Mn$_{3}$CoNi$_{4}$ (space group No. 65) was studied in vdW-DF, where its electronic DOS in a window of about ±0.2 eV centered on the Fermi energy equals 0.846 states/eV per atom, its degree of spin polarisation around E$_{F}$ equals -36.55 % and its largest local magnetic moment (spin contribution) equals 3.384 μ_B. Within PBE, 21R-SiC (space group R3m) (+0.8% biaxial strain in the (0001) plane) is found to have an a-axis length of 3.120 Å, a cell parameter along the c axis of 53.06 Å, a crystallographic density D$_{x}$ of 3.126 g/cm^3, a mean nearest-neighbor separation of 1.901 Å, a smallest first-neighbour distance of silicon of 1.899 Å and a longest Si–X distance (X = first-shell neighbor) of 1.908 Å. When unstrained SiC (21R, R3m) is measured, a = 3.08, c = 52.89 Å. When unstrained SiC (mixed 4H and 6H, P63mc) is measured, the density is 3.21 g/cm³ (ceramic, sintered with 1.5 wt% C added, about 0.6 wt% O in powder). Within HSE06, B8 FeO (space group P63/mmc) (+4.5% uniaxial strain along [11-20]) (remark: doubtful: the cells may be in different spin or electronic states, so their differences needn't come from the stated change) is found to have a largest local magnetic moment (spin contribution) of 3.431 μ_B. In experiments on FeO (Fm-3m), the ordered moment is 4.03 μB (for Fe, for the composition Fe₀.₉₉O, at 8 K, by neutron diffraction, on a powder). Within LDA, HfSn$_{3}$O$_{6}$ (space group No. 123) (pressurized to 6 GPa) is found to have a computed minimum vertical band gap of 1.772 eV. GdLaO$_{3}$ (space group No. 156) was studied in PBEsol, where its largest local magnetic moment (spin contribution) equals 6.779 μ_B. ordered Cd$_{0.5}$Zn$_{0.5}$Se (space group No. 160) was studied in PW91, where its atomic volume equals 26.5 Å^3/atom. Within PBEsol, ordered Ta$_{0.5}$Nb$_{0.5}$Co$_{2}$ (space group No. 187) ((0001) plane strained biaxially by -2.4%) is found to have an atomic volume of 11.9 Å^3/atom. Within PET-OMat-S (machine-learned potential), In$_{3}$TlSb$_{2}$Bi$_{2}$ (space group No. 8) (remark: without LO-TO splitting) is found to have an ω$_{max}$(Γ) of 154 1/cm. Within MACE-MPA-0 (machine-learned potential), CdSnO$_{3}$ (space group No. 12) (+2.4% (100) biaxial strain, out-of-plane dimension fixed) is found to have an elastic strain energy of 7.936 meV per atom and an average in-plane stress (σ$_{xx}$ + σ$_{yy}$)/2 (tensile > 0) of 3.415 GPa. PNbO4 (space group Cmmm) was studied in PBE (remark: doubtful: it includes the strain energy of another functional's geometry), where its ΔE$_{f}$ equals -1.96 eV/atom. HfGe$_{3}$O$_{8}$ (space group No. 71) (at the lattice parameters of HfTi$_{3}$O$_{8}$) was studied in HSE06, where its computed bandgap energy equals 2.58 eV. Sr$_{3}$AsBi (space group No. 221) was studied in PBEsol, where its atomic volume equals 39.0 Å^3/atom. AuAg$_{2}$In (space group No. 225) (pressurized to 12 GPa) was studied in SCAN, where its computed bandgap energy equals 0.00 eV. Within RPBE, TaMo2N3 (space group P-6m2) is found to have an electronic DOS in a window of about ±0.2 eV centered on the Fermi energy of 0.448 states/eV per atom. Cu$_{15}$Al$_{4}$ (space group No. 123) ((001) plane strained biaxially by +4.5%) was studied in PET-OMat-S (machine-learned potential), where its atomic volume equals 12.8 Å^3/atom. Ga$_{2}$Al$_{3}$NP$_{4}$ (space group No. 8) was studied in PBEsol, where its computed minimum vertical band gap equals 1.073 eV. Within PET-OMat-S (machine-learned potential), PdCoNi$_{6}$ (space group No. 166) is found to have a ΔE$_{f}$ of 0.11 eV/atom. Sc$_{2}$GaN$_{3}$ (space group No. 164) was studied in MACE-MPA-0 (machine-learned potential), where its atomic volume equals 10.9 Å^3/atom. An isolated sheet of ordered GaSe$_{0.5}$S$_{0.5}$ (-2% in-plane biaxial strain) was studied in r²SCAN (remark: doubtful), where its valence band maximum below the vacuum level equals 6.26 eV. ZnSiN$_{2}$ (space group No. 156) (pressurized to 3 GPa) was studied in PBE, where its lowest zone-center optical phonon frequency (negative if imaginary) equals 162.2 1/cm. Within PBE, NaFeF$_{3}$ (space group No. 63) ((010) plane strained biaxially by +1%) is found to have an atomic volume of 12.4 Å^3/atom. Measurements on unstrained NaFeF3 (Cmcm) find a volume of 11.95 Å³/atom (300 K, diffraction). Within rev-vdW-DF2, Sn$_{2}$Mo$_{2}$SSe$_{7}$ (space group No. 156) is found to have an atomic volume of 22.6 Å^3/atom. Na$_{3}$CaLaSe$_{4}$ (space group No. 215) was studied in PBE, where its directionally averaged hole effective mass (harmonic mean) equals 1.381 m_e. Within PBE+D3(BJ), TaW$_{3}$S$_{8}$ (space group No. 25) ((010) plane strained biaxially by +2%) is found to have an atomic volume of 18.3 Å^3/atom.